LuSi (Cmcm) by PBE → average volume per atom 20.1 A^3/atom
NdPO4 (P21/c) by LAK → average volume per atom 12.5 A^3/atom [measured: volume = 12.14 Å³/atom (diffraction)]
Ba4Ge3S9Cl2 (P63) by BEEF-vdW → average volume per atom 29.8 A^3/atom [measured: volume = 27.96 Å³/atom (293 K, diffraction)]
C15 TaV2 by r2SCAN, at 300 K with vibrations → average volume per atom 15.0 A^3/atom [measured: volume = 15.29 Å³/atom (diffraction)]
ceria (CeO2) (Fm-3m) by r2SCAN+D3 → average volume per atom 13.3 A^3/atom [measured: volume = 13.20 Å³/atom (diffraction)]
AuCu3-type YbIn3 by r2SCAN0 → average volume per atom 24.8 A^3/atom [measured: volume = 24.51 Å³/atom (diffraction)]
Na2Mg(CO3)2 (R-3) by SCAN → average volume per atom 10.2 A^3/atom [measured: volume = 10.54 Å³/atom (diffraction)]
Hg2SO4 (P2/c) by revPBE+D3 → average volume per atom 17.5 A^3/atom [measured: volume = 16.61 Å³/atom (diffraction)]
EuZnGeS4 (Fddd) by PBE → average volume per atom 23.1 A^3/atom [measured: volume = 23.04 Å³/atom (296 K, diffraction)]
CeS (Fm-3m) by PBEsol → average volume per atom 22.0 A^3/atom [measured: volume = 24.11 Å³/atom (diffraction)]
LiV3O8 (P21/m) by r2SCANh → average volume per atom 11.1 A^3/atom [measured: volume = 11.48 Å³/atom (diffraction)]
CuNb3O8 (P21/c) by HSEsol → average volume per atom 11.4 A^3/atom [measured: volume = 11.67 Å³/atom (diffraction)]
Cs3As (P63cm) by revPBE+D3 → average volume per atom 48.1 A^3/atom [measured: volume = 46.77 Å³/atom (293 K, diffraction)]
AlB2-type UB2 by vdW-DF3-opt2 → average volume per atom 10.9 A^3/atom [measured: volume = 11.28 Å³/atom (diffraction)]
Ba3P3O10Cl (Pca21) by SCAN → average volume per atom 16.6 A^3/atom [measured: volume = 16.64 Å³/atom (293 K, diffraction)]
Bi12TiO20 (I23) by revPBE → average volume per atom 17.4 A^3/atom [measured: volume = 16.09 Å³/atom (293 K, diffraction)]